Formula, Space group, System, lab value, Theory, Remark, Total (electronic + ionic) dielectric constant
tetragonal zircon BiVO4, -, at 12 gigapascals, "BiVO4 (monoclinic scheelite) at ambient pressure: static permittivity 68 (ceramic, at microwave frequency)", PBEsol, -, 21.1
scheelite-type BaMoO4, I41/a, -, "static permittivity 8.6 (polycrystal, microwave dielectric measurement)", PBEsol, -, 10.1
trigonal Y2InN3, "P-3m1, no. 164", -, -, PBEsol, -, 42.9
tetragonal ThGeO4, "I41/amd, no. 141", uniaxially strained by -2% along [100], -, r²SCAN, -, 13.5
Mg5Zn2O7, C2/m, "+4.5% uniaxial strain along [010], other dimensions held", -, r²SCAN, -, 18.0
zinc-blende Si0.5Ge0.5, -, shear strain of +3.6% between the [110] and [001] directions, -, r²SCAN, -, 13.0
cubic AlSb, "F-43m, no. 216", "biaxial ε_∥ = +3%, (111) plane", unstrained AlSb (F-43m): static permittivity 11 (300 K), PBEsol, doubtful, 14.2
wurtzite AlP, P63mc, at 1.5 GPa, "AlP (zincblende, F-43m) at ambient pressure: static permittivity 9.8", PBEsol, -, 10.6
monoclinic ordered Mg0.5Zn0.5O, "Pm, no. 6", shear strain of +1.5% between the [001] and [010] directions, -, PBEsol, -, 7.6
cubic TiSiO4, "F-43m, no. 216", -, "Ti0.5Si0.5O2 (alloy): static permittivity 23 (sol-gel film calcined at 600 C, 0.5 kHz to 13 MHz, approximate)", PBEsol, -, 4.9
NaI, Fm-3m, -1.2% biaxial strain in the (001) plane, "unstrained NaI (NaCl type, Fm-3m): static permittivity 7.28", PBEsol, -, 6.9
CaZn2S2Te, Imm2, -, -, PBE, doubtful, 10.1
tetragonal Ti2Pt2GeSi, "P-4m2, no. 115", -, -, r²SCAN, doubtful, 22.0
wurtzite SiC, -, initial structure: wurtzite, "SiC (wurtzite, P63mc): static permittivity 9.66 (six-layer hexagonal cell)", PBEsol, -, 10.6
orthorhombic ordered AlP0.75As0.25, "Amm2, no. 38", at the lattice parameters of Ga4P3As, -, PBE, -, 10.7
rhombohedral AlBNP, "R3m, no. 160", -, -, PBE+D3(BJ), -, 9.7